1. Fe6PdNi (P4/mmm): DFT-LDA density of states N(E) averaged over approximately EF ± 0.2 eV 1.037 states/eV per atom, near-EF spin polarization -59.51 %, largest on-site spin moment 2.661 μB
2. Na4RuIrO6 (C2), under 6 GPa: GGA-PBEsol largest on-site spin moment 1.149 μB
3. Mn3PtN (P-4m2): HSE largest on-site spin moment 3.814 μB
4. GaAl (R-3m), sheared by +3% between the [1-100] and [0001] axes: GGA-PBE (remark: doubtful) minimum distance from Al to its nearest neighbors 2.909 Å
5. Hg3ZnSe4 (P3m1): revTPSS (remark: doubtful: it includes the strain energy of another functional's geometry) formation energy -0.24 eV per atom
6. SnWO5 (I4mm): B3LYP calculated minimum direct energy gap 3.947 eV
7. Li4Au2InSn (R3m): revPBE volume per atom 18.0 Å3/atom
8. Ba3GeO5 (I4/mcm), (001) plane strained biaxially by +1.5%, remaining dimensions unchanged: GGA-PBE energy relative to the unstrained structure 3.144 meV per atom, mean biaxial stress (tension positive) 1.989 GPa
9. ScInGa2O6 (R3), -2.4% uniaxial strain along [1-100]: GGA-PBEsol average electron effective mass 0.30 m0
10. Rb2ZnSeSO6 (R-3m): r²SCAN average electron effective mass 0.60 m0
11. Ge2CO2, 2D slab, in-plane εxx = εyy = +1.5%: PBE+D3(BJ) calculated band-gap energy 1.66 eV
12. WMo (Cmme), at 3 GPa: PET-OMat-S (machine-learned potential) lowest zone-center optical phonon frequency (negative if imaginary) 101.8 cm-1
13. TiMo (R-3m), at 6 GPa: r²SCAN volume strain εV -3.264 %
14. Cr2Se3 (R-3): DFT-LDA largest on-site spin moment 2.314 μB [experiment: ordered moment = 2.6 μB (for Cr, 6.5 K, quoted from the magnetic structure study of Adachi et al.)]
15. HfTiO4 (I41md), +0.75% isotropic strain within the (001) plane: GGA-PBE volume per atom 11.8 Å3/atom
16. Ni3SSe2 (Cmcm): r²SCAN formation energy -0.20 eV per atom